Calculated properties

Compound  Symmetry  Case  Method  Average volume per atom [Å³/atom]  lab value
B3As2Sb  I-4m2  at 2.5 GPa  r2SCAN  14.9  -
Si1 Sr1 Y1  I4/mmm  -  r2SCAN  30.1  -
Co2 Nb1 Pt1  Fm-3m  -  PBEsol  13.0  -
Co1 Si1 Ta1  F-43m  -  PET-OMat-S (machine-learned potential)  14.9  -
Hf4 S9 Te1 Zr1  P3m1  +1.5% uniaxial strain along [11-20]  r2SCAN+D3(BJ)  23.4  -
Pd1 Zn3  P63/mmc  -  PBEsol  13.7  -
Au3 K1 Na2 P1 Sb1  R3m  -  PBEsol  24.3  -
Cd1 Mg2 Te4 Zn1  P-4m2  at 3 GPa  r2SCAN  30.8  -
Ag1 Al2 Ba1 Zn1  Imm2  -  PBEsol  22.5  -
CdHg2BeS4  Cm  -  r2SCAN  22.4  -
Al1 Cu1 Pt2  Pmmm  -  HISS  13.7  -
Hf1 Zr2  I4/mmm  -  optB86b-vdW  22.4  -
Cl6 In1 Li2 Na1  R3  -  PET-OMat-S (machine-learned potential)  22.9  -
Ag1 Cu1 Hg1 Si1 Te4  I-4  -  r2SCAN  29.7  -
As1 Bi1 K2 Li4  Pmm2  -  r2SCAN  26.2  -
Pb1 S1 Se1 Sr1  P4/mmm  -  LDA  26.8  -
Pd5 Si1 Y1  P4/mmm  -  OFR2  16.1  -
CNH6F  R3m  +0.5% biaxial strain in the (0001) plane  HSE06+D3  8.2  -
N6 Nb1 Ta1 Zn4  C2  -  vdW-DF3-opt1  12.3  -
F4 La1 Tl1  P4/mmm  -  PBEsol  18.0  -
SnGe3  R-3m  +3% uniaxial strain along [11-20]  HSE06  26.3  -
IF3  Cmc21  at 1 GPa  r2SCAN+D3(BJ)  16.4  -
NaO  P42/mnm  -  PBEsol  15.1  NaO (P-62m): volume = 12.48 Å³/atom (diffraction)
Ba1 Si2 Sr1 Zn2  P-3m1  -  r2SCAN  25.3  -